1. SmNiFeSn2 (space group #119): MACE-MPA-0 (machine-learned potential) (remark: without LO-TO splitting) highest phonon wavenumber at q = 0 (without LO–TO splitting) 197 cm^-1
2. Pb2SnTiO6 (space group #99): SevenNet-l3i5 (machine-learned potential) (remark: without LO-TO splitting) highest phonon wavenumber at q = 0 (without LO–TO splitting) 816 cm^-1
3. LiZnB2 (space group #187): SevenNet-l3i5 (machine-learned potential) (remark: without LO-TO splitting) highest phonon wavenumber at q = 0 (without LO–TO splitting) 1590 cm^-1
4. ordered Ti0.375Hf0.25Zr0.375Si (space group #25): PET-OMat-S (machine-learned potential) (remark: without LO-TO splitting) highest phonon wavenumber at q = 0 (without LO–TO splitting) 373 cm^-1
5. InF3 (space group Pm-3m), on the lattice of ScF3: GGA-PBE (remark: without LO-TO splitting) highest phonon wavenumber at q = 0 (without LO–TO splitting) 632 cm^-1
6. TiS2 (titanium disulfide) (space group #164), +2.4% [1-100] uniaxial strain, lateral dimensions fixed: LDA (remark: without LO-TO splitting) highest phonon wavenumber at q = 0 (without LO–TO splitting) 383 cm^-1
7. YInAlN3 (space group I4mm): PET-OMat-S (machine-learned potential) (remark: without LO-TO splitting) highest phonon wavenumber at q = 0 (without LO–TO splitting) 716 cm^-1
8. zinc-blende ZnS (space group #216), [110]–[001] shear strain: +3%: WC (remark: without LO-TO splitting) highest phonon wavenumber at q = 0 (without LO–TO splitting) 292 cm^-1 [experiment: unstrained ZnS (F-43m): highest zone-centre phonon = 277 cm⁻¹ (Raman scattering at room temperature)]
9. LuSc2N3 (space group #71), uniaxial strain ε = +1.6% along [001]: MACE-MPA-0 (machine-learned potential) (remark: without LO-TO splitting) highest phonon wavenumber at q = 0 (without LO–TO splitting) 537 cm^-1
10. KMgSb (space group #129): PET-OMat-S (machine-learned potential) (remark: without LO-TO splitting) highest phonon wavenumber at q = 0 (without LO–TO splitting) 257 cm^-1
11. α-Ga2O3 (space group R-3c), +2% biaxial strain in the (0001) plane: GFN1-xTB (tight binding) (remark: without LO-TO splitting) highest phonon wavenumber at q = 0 (without LO–TO splitting) 520 cm^-1 [experiment: Ga2O3 (corundum, R-3c): highest zone-centre phonon = 686.7 cm⁻¹ (film, Raman scattering)]
12. HfZr4WN6 (space group Pm): MACE-MPA-0 (machine-learned potential) (remark: without LO-TO splitting) highest phonon wavenumber at q = 0 (without LO–TO splitting) 511 cm^-1
13. Ga2Se2Te, free-standing 2D crystal, at the lattice parameters of Sb2Se2Te: GGA-PBE (remark: without LO-TO splitting) highest phonon wavenumber at q = 0 (without LO–TO splitting) 187 cm^-1
14. Ga6As2PSb3 (space group #157): SevenNet-l3i5 (machine-learned potential) (remark: without LO-TO splitting) highest phonon wavenumber at q = 0 (without LO–TO splitting) 319 cm^-1
15. CaPbHf2O6 (space group #38): SevenNet-0 (machine-learned potential) (remark: without LO-TO splitting) highest phonon wavenumber at q = 0 (without LO–TO splitting) 758 cm^-1
16. Li2Ag3In3 (space group Cm): PET-OMAD-S (machine-learned potential) (remark: without LO-TO splitting) highest phonon wavenumber at q = 0 (without LO–TO splitting) 339 cm^-1
17. Cd2SeTe (space group R-3m), on the lattice of Sn2SeTe: PET-MAD-S 1.6 (machine-learned potential) (remark: without LO-TO splitting) highest phonon wavenumber at q = 0 (without LO–TO splitting) 116 cm^-1
18. InCu7O4 (space group #12), -2% biaxial strain parallel to (001): r²SCAN (remark: without LO-TO splitting) highest phonon wavenumber at q = 0 (without LO–TO splitting) 665 cm^-1
19. ordered Ge1.5Si0.5C (space group #156): GFN1-xTB (tight binding) (remark: without LO-TO splitting) highest phonon wavenumber at q = 0 (without LO–TO splitting) 689 cm^-1
20. Sc3GaH12 (space group #166): SevenNet-0 (machine-learned potential) (remark: without LO-TO splitting) highest phonon wavenumber at q = 0 (without LO–TO splitting) 1733 cm^-1
21. ordered PbZr0.5Ti0.5O3 (space group #123), at the lattice parameters of Ba2ZrTiO6: MACE-MPA-0 (machine-learned potential) (remark: without LO-TO splitting) highest phonon wavenumber at q = 0 (without LO–TO splitting) 699 cm^-1
22. RhCo6 (space group #63): PET-OMat-S (machine-learned potential) (remark: without LO-TO splitting) highest phonon wavenumber at q = 0 (without LO–TO splitting) 324 cm^-1
23. In2GaAsSb2 (space group #44), +3.6% biaxial strain parallel to (010): r²SCAN (remark: without LO-TO splitting) highest phonon wavenumber at q = 0 (without LO–TO splitting) 210 cm^-1
24. ordered SbTa0.5Nb0.5S4, free-standing 2D crystal, isotropic in-plane strain of -1%: GGA-PBE (remark: without LO-TO splitting) highest phonon wavenumber at q = 0 (without LO–TO splitting) 342 cm^-1